Task: estimate the r²SCAN+rVV10 result for CdBiO2Cl in No. 63.
Answer: volume per atom 17.7 Å3/atom
In experiments on CdBiO2Cl (P21/m), the volume is 18.65 Å³/atom (293 K, diffraction).

Q: What does SCAN give for Sr2PbZrO6 in No. 225 (P = 2.5 GPa)?
A: The hole conductivity effective mass (directional harmonic mean) is 1.282 mₑ.

Q: What does PBE+D3(BJ) give for NbWS4 in P-6m2 (+1% biaxial strain in the (0001) plane)?
A: The a-axis lattice constant is 3.256 Å, the lattice parameter c is 11.96 Å, the density is 6.123 g/cm3, the nearest-neighbor distance averaged over all atoms is 2.442 Å, the minimum first-shell coordination distance d_min of Nb is 2.455 Å and the longest Nb bond length in the first coordination shell is 2.455 Å.

Q: What does r²SCAN+rVV10 give for CuAu-I ordered Ga0.5In0.5As (P = 1.5 GPa)?
A: The frequency of the lowest Γ-point optical mode (negative values denote imaginary frequencies) is 59.74 cm⁻¹.

Task: estimate the PBE+D3(BJ) result for ordered Cs0.5Rb0.5Br in No. 123 (in the unit cell of CsRbCl2).
Answer: average electron effective mass 0.34 mₑ

Task: estimate the MACE-MPA-0 (machine-learned potential) result for CuZnO2 in No. 115.
Answer: single-crystal elastic constant C11 153.9 GPa, single-crystal elastic constant C12 67.29 GPa, single-crystal elastic constant C13 115.1 GPa, single-crystal elastic constant C33 153.4 GPa and single-crystal elastic constant C44 40.50 GPa

Q: What does MACE-MPA-0 (machine-learned potential) give for ordered Sn0.5Ge0.5S2 in No. 82?
A: The volume per atom is 27.3 Å3/atom.

Task: estimate the PBEsol result for MgCdSn2O6 in Pmn21.
Answer: a-axis lattice constant 7.830 Å, unit-cell edge length b 5.525 Å, lattice parameter c 5.373 Å, density 6.717 g/cm3 and nearest-neighbor distance averaged over all atoms 2.085 Å